Simulation summary

Compound	Symmetry	System	Functional	Remark	Result	observed
Ge2N2O	Cmc2_1, no. 36	-	GW (G₀W₀@PBE)	-	calculated band gap 4.41 eV	-
MgSiO3	C2/m	(001) surface, 5.5 Å film	rigid-ion Morse (force field)	-	surface energy γ 1.39 J m-2	-
Ga2InN3	P3m1, no. 156	N_i[0], 24-atom cell, from the pure elements	PET-OMat-S (machine-learned potential)	-	ΔEf 3.64 eV	-
Ca2Si3C	R32, no. 155	Cl_C, 1 in 4	DFT (PBE)	-	average bond length at the dopant site (3 nearest neighbors) 2.626 Å; relative variation of the volume per atom 12.30 %	-
SnGe4C	P3m1	(11-20) surface, 3.9 Å film	DFT (PBEsol)	-	work function 4.51 eV	-
PdSeS	Pca2_1, no. 29	Va_S[0], 24-atom cell, from the pure elements	DFT-LDA	doubtful: it includes the strain energy of another functional's geometry	ΔEf 2.45 eV	-
InGaTe2	-	Ge_Ga in a sheet, 11.1% Ge	r2SCAN meta-GGA	doubtful	M_tot per cell 0.500 μ_B; largest local magnetic moment (spin contribution) 0.060 μ_B	-
zincblende SiGe(110) slab	F-43m, no. 216	7.9 Å film, hydrogen-capped	DFT (PBEsol)	-	E_vac − E_VBM 4.56 eV	-
SnGe5N8	Pm, no. 6	Va_Ge[0] (site 1 of 5), 28-atom cell	HSE03	doubtful	calculated largest spacing between adjacent energy levels near the Fermi level 0.673 eV	-
Li3SbO4(100) slab	I4/mmm, no. 139	8.3 Å film	DFT (PBEsol)	-	conduction band minimum below the vacuum level 3.93 eV	-
YNbO4	P2_1, no. 4	Va_O[0] (site 1 of 4), 24-atom cell	DFT-LDA	-	calculated largest spacing between adjacent energy levels near the Fermi level 2.732 eV; calculated HOMO-LUMO gap 0.147 eV	undoped YNbO4 (monoclinic fergusonite, C2/c): band gap 4.56 eV (powder, 300 K, diffuse reflectance)
WMoS2Se2	-	nanosheet	HSE06 hybrid DFT	doubtful	E_vac − E_VBM 6.35 eV	-
InSe	R3m, no. 160	nanosheet, 3 layers	optB88-vdW	-	conduction band minimum below the vacuum level 5.16 eV	InSe (layered, R3m): electron affinity 4.45 eV (few layers)
ZrSnSe4	-	Ga_Sn in a sheet, 1 in 6	DFT (PBEsol)	-	lattice parameter along the a axis 3.705 Å; unit-cell edge length b 6.656 Å; height difference Δz between the highest and lowest atoms 3.557 Å; average bond length at the dopant site (6 nearest neighbors) 2.694 Å; per-atom area change ΔA/A0 -0.696 %	-
defect chalcopyrite CdAl2S4	I-4	neutral Al vacancy (site 1 of 2), 35-atom cell	DFT (PBEsol)	-	mean radial displacement of the defect's first coordination shell (positive outward) -0.517 Å; maximum host-atom displacement 0.793 Å	-
β-LiAsSe2(010) slab	-	5.4 Å film	PET-OMat-S (machine-learned potential)	-	surface energy γ 0.09 J m-2	-
Al4PAsSb2	Pm, no. 6	-	PBE+D3	-	calculated band gap 0.85 eV	-
CoAg2Cu	P4mm, no. 99	-	MACE-MPA-0 (machine-learned potential)	without LO-TO splitting	maximum zone-center phonon frequency (no LO-TO splitting) 196 cm^-1	-
W5Mo(010) slab	Cmmm, no. 65	6.8 Å film	DFT (PBE)	doubtful	density of states within about 0.2 eV of the Fermi energy 0.955 states/eV per atom	-
rocksalt PbS	-	As_S, 1 in 16	PET-OMat-S (machine-learned potential)	-	substitution energy E_sub 1.50 eV	-
PtSeTe	P3m1, no. 156	-	MACE-MPA-0 (machine-learned potential)	-	atomic volume 23.9 Å3/atom	-
TaNb2WC2	P3m1, no. 156	Va_Ta[0], 24-atom cell	DFT-LDA	-	density of states within about 0.4 eV of the Fermi energy 0.451 states/eV per atom	-
MoReS4	Pm, no. 6	-	PBE+D3(BJ)	-	density of states within about 0.2 eV of the Fermi energy 0.469 states/eV per atom	-
Pd8SnPb3Ge4	Cm, no. 8	-	DFT-LDA	-	atomic volume 17.6 Å3/atom	-